pseudo-scheelite CsO4I: theory against experiment

Density: measured: 4.26 g/cm³; 4.259 g/cm³ (H0_4) | calculated: HSE06 hybrid DFT 3.985 g/cm³
Volume: measured: 21.20 Å³/atom (diffraction) | calculated: r2SCAN meta-GGA 21.22 Å³/atom; PET-OMat-S (machine-learned potential) 23.1 Å³/atom; DFT (PBEsol) 21.08 Å³/atom; r2SCAN+rVV10 20.13 Å³/atom; HSE06 hybrid DFT 22.49 Å³/atom